Calculated properties

triclinic LaY₅Sc₂O₁₂ (P1) was studied in DFT-r2SCAN, where its computed Eg equals 4.95 eV.

trigonal Ti₂ZrSe₂Te₄ (P3m1) (+1.6% isotropic strain within the (0001) plane) was studied in r2SCAN+rVV10, where its computed Eg equals 0.00 eV.

Within DFT (LDA), rhombohedral Ru₂Ge₃ (R-3c) (remark: doubtful: the gap is so narrow that the bands may be crossed or inverted) is found to have a computed Eg of 0.12 eV. When Ru2Ge3 (high-temperature, P-4c2) is measured, the band gap is 0.34 eV (thermal gap).

monoclinic ordered Zr₃Mo₀.₅W₀.₅N₆ (Cm) (uniaxial [010] strain of +1.5%, laterally clamped) was studied in DFT-HSE06, where its computed Eg equals 2.50 eV.

TaMn2Ga (P4/mmm) (+3.6% biaxial strain in the (001) plane) was studied in DFT-r2SCAN, where its computed Eg equals 0.00 eV.

Within DFT-r2SCAN, orthorhombic Ni₄Ru₃Al (Pmmm) (-0.75% isotropic strain within the (001) plane) is found to have a computed Eg of 0.00 eV.

Within HSE06+D3(BJ), C8H6N2O2Se4 (P-1) (at 1.5 GPa) is found to have a computed Eg of 1.08 eV.

Within SOGGA, trigonal Hf₄NbS₈Te₂ (P3m1) (-1% strain applied along the [11-20] axis) is found to have a computed Eg of 0.00 eV.

Within DFT-PBEsol, triclinic Ca₂MgTl₄Al₂ (P-1) is found to have a computed Eg of 0.00 eV.

Within GW (G0W0 from r2SCAN), orthorhombic Ga₂Te₅ (Cmc2₁) (-0.8% strain applied along the [100] axis) is found to have a computed Eg of 1.43 eV. Experiment gives Ga2Te5 (I4/m) a smallest direct gap of 1.36 eV (film, optical absorption corrected for scattering).

monoclinic Rb₂TeBr₂Cl₂I₂ (C2/m) (uniaxial [010] strain of -4.5%, laterally clamped) was studied in DFT-r2SCAN, where its computed Eg equals 1.82 eV.

Within DFT-PBEsol, trigonal Pb₃Zn₃S₂Se₄ (P3m1) is found to have a computed Eg of 0.53 eV.